DFT results

CoIrSb6 (Pmmn)
functional: hybrid DFT (HSE06)
calculated energy band gap: 0.59 eV

SiO2 (I-42d), temperature: 300
functional: Boltzmann equation in PET-MAD, on a structure that the potential relaxed and DFT didn't
relative weight of the Wigner coherence term in κ_lat at room temperature (BTE with an ML interatomic potential): 4.43 %
4ph share of the total scattering rate of heat-carrying phonons at room temperature (phonon BTE with an ML potential): 23.2 %
phonon mean free path at which the normalized cumulative κ_L reaches 0.5 (BTE with an MLFF, T = 300 K): 12.3 nm
a-axis lattice thermal conductivity at room temperature (BTE, machine-learned potential): 13.14 W/(m K)
κ_ph,b (300 K, MLIP + BTE): 13.14 W/(m K)
κ_L along c at room temperature (MLIP-BTE): 10.99 W/(m K)
experiment: SiO2 (P3221): thermal conductivity 7.2 W/(m K) (in the basal plane, 295 K, lock-in micro-thermography); SiO2 (phase not stated): thermal conductivity 10.4 W/(m K) (single crystal, along c, 300 K)